{"formula": "Sr3Si2O7", "sg": "I4/mmm", "xc": "DFT (r2SCAN)", "mean atomic volume [A^3/atom]": 11.1}
{"formula": "V9Se8", "sg": "P1", "xc": "PET-OMAD-S (machine-learned potential)", "lowest ω_opt(Γ) (< 0 if imaginary) [1/cm]": 81.07}
{"formula": "ε-iron monosilicide", "case": "at 8 GPa", "xc": "DFT (LDA)", "remark": "doubtful: the gap is so narrow that the bands may be crossed or inverted", "calculated E_g^dir [eV]": 0.133, "experimental value": "FeSi (P213) at ambient pressure: smallest direct gap 0.08 eV (single crystal, 4.2 K, infrared reflectivity and THz spectroscopy)"}
{"formula": "FeYSr2O6", "sg": "Fm-3m", "xc": "DFT (r2SCAN)", "average electron effective mass [m_0]": 1.00}
{"formula": "phosphonium bromide", "sg": "P4/nmm", "xc": "HSE06+D3", "average electron effective mass [m_0]": 0.46}
{"formula": "Ag2SrS2", "sg": "I4/mmm", "xc": "DFT (r2SCAN)", "remark": "without LO-TO splitting", "highest phonon wavenumber at q = 0 (without LO–TO splitting) [1/cm]": 274}
{"formula": "AgIr3Ti8", "sg": "P4/mmm", "case": "on the lattice of Ti8Co3Ag", "xc": "hybrid DFT (HSE06)", "calculated electronic band gap [eV]": 0.00}
{"formula": "Au2Ag6Bi", "sg": "Immm", "case": "+2.25% shear strain between [100] and [001]", "xc": "DFT (PBEsol)", "strain energy [meV atom⁻¹]": 1.327, "τ [GPa]": 1.026}